{"formula": "TaRuC", "sg": "P-62m, no. 189", "xc": "WC", "remark": "doubtful: it includes the strain energy of another functional's geometry", "ΔEf [eV/atom]": 0.02}
{"formula": "Ge2Sn4SiC", "sg": "Amm2, no. 38", "case": "+0.8% uniaxial strain along [100]", "xc": "DFT (r2SCAN)", "cell volume per atom [Å³ per atom]": 25.2}
{"formula": "TiAl5", "sg": "R-3c, no. 167", "xc": "MS1", "ΔEf [eV/atom]": -0.22}
{"formula": "Ru3Ni2Al5", "sg": "P2/m, no. 10", "xc": "DFT-PBEsol", "ΔEf [eV/atom]": -0.70}
{"formula": "BaIrAsO6", "sg": "P312, no. 149", "xc": "MACE-MPA-0+D3(BJ) (machine-learned potential)", "cell volume per atom [Å³ per atom]": 14.7}
{"formula": "Y2PTe", "sg": "C2/m, no. 12", "xc": "hybrid DFT (HSE06)", "theoretical band gap [eV]": 0.00}
{"formula": "Sc3PtRh2Ga3", "sg": "P-62m, no. 189", "xc": "PET-OMAD-S (machine-learned potential)", "lowest Γ-point phonon frequency excluding acoustic modes (imaginary reported as negative) [cm-1]": 86.09}
{"formula": "In2Al3P4Sb", "sg": "Cm", "xc": "MACE-MPA-0 (machine-learned potential)", "cell volume per atom [Å³ per atom]": 24.3}
{"formula": "ZrW2N3", "sg": "R32", "xc": "PET-MAD-S 1.6 (machine-learned potential)", "remark": "without LO-TO splitting", "highest optical phonon frequency at Γ [cm-1]": 607}
{"formula": "SnSi5C6", "sg": "P3m1", "xc": "r2SCAN+D3(BJ)", "hole effective mass (harmonic mean over directions) [m_0]": 0.608}
{"formula": "TaNb2Co6Ga3", "sg": "Immm, no. 71", "xc": "HSE03", "remark": "doubtful: it includes the strain energy of another functional's geometry", "formation energy referenced to the Fm-3m phases of TaCo2Ga and NbCo2Ga [meV per atom]": 0.608}
{"formula": "Mn2CdZnO4", "sg": "I-42m, no. 121", "xc": "DFT (r2SCAN)", "remark": "not the ground state", "bulk modulus [GPa]": 126}
{"formula": "TaZrCrRu", "sg": "P4mm, no. 99", "xc": "DFT (r2SCAN)", "cell volume per atom [Å³ per atom]": 16.2}
{"formula": "Cd4Bi6O13", "sg": "Amm2, no. 38", "xc": "DFT (LDA)", "remark": "doubtful: it includes the strain energy of another functional's geometry", "ΔEf [eV/atom]": -1.38}
{"formula": "BeZnSn2As4", "sg": "I-4", "xc": "PET-OMat-S+D3(BJ) (machine-learned potential)", "ΔEf [eV/atom]": -0.13}
{"formula": "zirconium(IV) telluride (ZrTe2)", "sg": "R-3m, no. 166", "case": "at 3 GPa", "xc": "r2SCAN+D3(BJ)-ATM+SOC", "cell volume per atom [Å³ per atom]": 29.3}
{"formula": "Ge3Si", "sg": "R3m", "case": "+1% biaxial strain in the (0001) plane", "xc": "DFT (r2SCAN)", "strain perpendicular to the (0001) plane [%]": -0.321}
{"formula": "Ag2MgSiTe4", "sg": "I-42m, no. 121", "xc": "DFT (r2SCAN)", "remark": "without LO-TO splitting", "highest optical phonon frequency at Γ [cm-1]": 350}
{"formula": "NaRbK2OI2", "sg": "I4mm, no. 107", "xc": "DFT (r2SCAN)", "ρ [g/cc]": 3.161, "average nearest-neighbor distance [angstrom]": 2.787, "unit-cell edge length a [angstrom]": 5.296, "cell parameter along the c axis [angstrom]": 17.09, "mean first-shell distance at the Na site [angstrom]": 2.207}
{"formula": "YScAl2N4", "sg": "P4mm, no. 99", "xc": "TM", "ΔEf [eV/atom]": -1.40}
{"formula": "tiemannite (mercury(II) selenide)", "case": "+1% biaxial strain in the (110) plane", "xc": "SCAN", "cell volume per atom [Å³ per atom]": 29.4, "experimental value": "unstrained HgSe (F-43m): volume 28.15 Å³/atom (diffraction)"}
{"formula": "ordered GaSe0.5S0.5", "sg": "Cm, no. 8", "xc": "PET-OMat-S+D3(BJ) (machine-learned potential)", "cell volume per atom [Å³ per atom]": 22.7}
{"formula": "LiScPd2", "sg": "P4/mmm, no. 123", "xc": "WC", "remark": "doubtful: the cell and its end members may not have kept one structure", "formation energy referenced to the Pm-3m phases of ScPd and LiPd [meV per atom]": -70.95}
{"formula": "MnRuPdAl", "sg": "F-43m, no. 216", "xc": "RPA@PBEsol", "remark": "not the ground state; doubtful: it includes the strain energy of another functional's geometry", "ΔEf [eV/atom]": -0.52}
{"formula": "Sc4GeSe2S", "sg": "P2/m", "xc": "DFT (r2SCAN)", "cell volume per atom [Å³ per atom]": 19.9}
{"formula": "KPF6", "sg": "R-3", "xc": "RPA@r2SCAN", "ΔEf [eV/atom]": -2.91, "experimental value": "KPF6 (phase not stated): formation enthalpy -2337 kJ/mol"}
{"formula": "SrZn2O3", "sg": "Immm, no. 71", "xc": "DFT (LDA)", "cell volume per atom [Å³ per atom]": 11.8}
{"formula": "IrPdO4", "sg": "Cmmm, no. 65", "case": "+2.25% biaxial strain in the (001) plane, other dimensions held", "xc": "MS2", "average DOS within approximately ±0.2 eV of the Fermi level [states/eV per atom]": 0.348, "spin polarisation in the vicinity of the Fermi level [%]": -2.73, "maximum local spin moment [μ_B]": 0.607}
{"formula": "Si2CN4", "sg": "Aea2, no. 41", "xc": "DFT (r2SCAN)", "remark": "without LO-TO splitting", "highest optical phonon frequency at Γ [cm-1]": 2336}
{"formula": "Pb3ZnSeTe3", "sg": "Amm2, no. 38", "xc": "hybrid DFT (HSE06)", "remark": "without LO-TO splitting", "highest optical phonon frequency at Γ [cm-1]": 150}
{"formula": "LaHfNbO6", "sg": "P-31c, no. 163", "case": "-0.5% biaxial strain in the (0001) plane", "xc": "DFT-PBEsol", "lowest Γ-point phonon frequency excluding acoustic modes (imaginary reported as negative) [cm-1]": 64.86, "mean clamped-ion dielectric constant": 4.716, "static refractive index n(0) averaged over directions": 2.172, "extraordinary minus ordinary refractive index": -0.190}
{"formula": "BeAuVO4", "sg": "I-4, no. 82", "xc": "SevenNet-l3i5 (machine-learned potential)", "cell volume per atom [Å³ per atom]": 13.5}